Calculated properties

* trigonal Au$_2$Se [P$\bar{3}$m1]: SevenNet-0 (machine-learned potential) softest optical mode frequency at q = 0 (negative if unstable) -59.01 1/cm
* cubic VCo$_3$S$_4$ [P$\bar{4}$3m], in the VCo$_3$Se$_4$ lattice: r2SCAN meta-GGA softest optical mode frequency at q = 0 (negative if unstable) 119.5 1/cm
* rhombohedral BaZn$_2$Si [R$\bar{3}$m]: r2SCAN meta-GGA enthalpy of formation -0.18 eV/atom
* In3AlP4 [Pm]: WC computed minimum direct band gap 1.155 eV; vs measured: In3AlP4 (alloy, P63mc): band gap = 2.05 eV (nanostructure, 300 K, cathodoluminescence)
* FrCs2I3Br6 [C2/m]: r2SCAN+D4 (remark: doubtful) harmonic mean of the directional hole effective masses 1.477 mₑ
* SnHfS2Se2 [P3m1]: r2SCAN+rVV10 volume 24.4 Å³ per atom
* cubic barium aluminum tantalate [Fm$\bar{3}$m]: r2SCAN meta-GGA highest zone-center phonon frequency of the computed cell 784.4 1/cm
* tetragonal Ni$_2$PtMn [P4/mmm]: SCAN magnetic moment per atom 1.37 Bohr magnetons per atom